Ti3Nb3Al2C4 [P-3m1, #164], +3% (10-10) biaxial strain; DFT-PBE; density of states within about 0.4 eV of the Fermi level 0.341 states/eV per atom; energy relative to the unstrained cell 25.75 meV/atom; mean in-plane stress, positive in tension 10.36 GPa
Mo2SSe3, nanosheet; DFT-PBEsol (remark: doubtful); electron affinity 3.75 eV
Hf2ZrTiSe8 [I-42m]; DFT-PBE; formation energy -1.01 eV per atom
gamma-tungsten trioxide, +2% [010] uniaxial strain; DFT-PBEsol; volume 13.9 Å³ per atom; vs expt.: unstrained WO3 (P21/c): volume 13.24 Å³/atom (diffraction)
In3Ga2Sb5 [R3m, #160], -0.75% (0001) biaxial strain; DFT-PBEsol; volume 31.9 Å³ per atom
La4BiSb3 [Pm-3m, #221], -0.75% [001] uniaxial strain; PBE+D3(BJ); energy relative to the unstrained cell 0.733 meV/atom; uniaxial stress, positive in tension -1.020 GPa
W2MoCo [Fm-3m], +0.8% uniaxial strain along [111]; EAM (force field); volume 15.1 Å³ per atom
Mg4Zn3O7 [Imm2, #44], (010) plane strained biaxially by +3%, remaining dimensions unchanged; DFT-PBE; calculated band gap 1.72 eV
Ni2In-type dicobalt germanide; DFT-PBEsol; volume 11.1 Å³ per atom
MgZnSe2 [R-3m, #166]; DFT-r2SCAN; electron effective mass 0.24 electron masses
GaAlSb2 [P3m1, #156], +1.5% [1-100] uniaxial strain; DFT (LDA); lattice constant a 4.338 Å; lattice constant c 7.066 Å; density 4.954 g/cm³; mean distance to the nearest neighbour 2.638 Å; shortest distance from Al to its first shell of neighbours 2.644 Å; longest distance from Al to its first shell of neighbours 2.666 Å
PHF2 [P212121], at 1.5 GPa; rev-vdW-DF2; volume 11.7 Å³ per atom
LiCdC12 [P6/mmm, #191]; MACE-MPA-0 (machine-learned potential) (remark: doubtful: it relaxed to a cell whose proportions differ from the given one's by over 8%); volume 12.4 Å³ per atom
arsenic telluride, nanosheet, under an in-plane biaxial strain of +1.2%; DFT-r2SCAN; electron affinity 4.37 eV
ZrSnSe4, nanosheet; DFT-HSE06; work function 6.19 eV
AuTlSe2 [I-4m2, #119]; DFT-r2SCAN; volume 25.9 Å³ per atom
SrCaCo2O4 [I4/mmm, #139], -0.75% (110) biaxial strain; MACE-MPA-0 (machine-learned potential); energy relative to the unstrained cell 0.638 meV/atom; mean in-plane stress, positive in tension -1.066 GPa
Ba3SrCo4O12 [Pm, #6], without spin polarization; DFT-PBEsol; energy relative to the ferromagnetic start 108.1 meV per Co atom
ZrSi7C8 [Pm, #6]; GFN1-xTB (tight binding); electron effective mass 2.40 electron masses
MgCdSn2O4 [Pm, #6]; DFT-PBEsol; formation energy -1.51 eV per atom
Ga6AlP2As5 [Cm]; DFT-PBE; lattice constant a 17.48 Å; lattice constant b 4.019 Å; lattice constant c 9.827 Å; density 4.574 g/cm³; mean distance to the nearest neighbour 2.436 Å; β of the conventional cell 111.9 °
Mn2FeCo3Ni6 [Pmm2, #25], +1.6% (001) biaxial strain; DFT-PBE; lattice constant a 3.603 Å; lattice constant b 3.606 Å; lattice constant c 10.52 Å; density 8.439 g/cm³; mean distance to the nearest neighbour 2.498 Å; shortest distance from Mn to its first shell of neighbours 2.491 Å
MnHgS2 [P3m1, #156], with the lattice vectors of CdHgS2; DFT-r2SCAN; largest spin moment on one atom 4.339 μB
GaB3N2P2 [Pmm2, #25]; r2SCAN+D3(BJ); calculated smallest direct gap 0.862 eV
ScRuCd2 [Fm-3m, #225], with the lattice vectors of ScRuGa2; revPBE; density of states within about 0.2 eV of the Fermi level 1.052 states/eV per atom; mean Fermi velocity 3.352 10⁵ m/s
YSc2InN4 [I4/mmm, #139], +0.75% [100] uniaxial strain; PET-MAD-S 1.6 (machine-learned potential) (remark: without LO-TO splitting); highest zone-center phonon 536 cm⁻¹
Sn4SSe2Te [Pm]; rev-vdW-DF2; calculated band gap 0.46 eV
GeSi2N4 [Imma, #74], +2.4% uniaxial deformation along [100], cell otherwise fixed; DFT-PBEsol; uniaxial stress, positive in tension 13.67 GPa
Ag2SiTeO6 [R3], +2.4% biaxial strain in the (0001) plane; HSE06@PBE (remark: doubtful: the step to a band edge, which was taken from another method's bands, may not hold here); calculated band gap 1.83 eV
β-Sn [I41/amd]; SevenNet-l3i5 (machine-learned potential); volume 28.4 Å³ per atom; vs expt.: volume 27.06 Å³/atom (298 K, diffraction)
Sn3S4Se2 [Cm, #8], -0.75% (001) biaxial strain; HSE06@PBE; calculated band gap 1.54 eV
Li4AgFeO4 [Aea2, #41]; PBE+U; lattice constant a 4.919 Å; lattice constant b 9.251 Å; lattice constant c 9.736 Å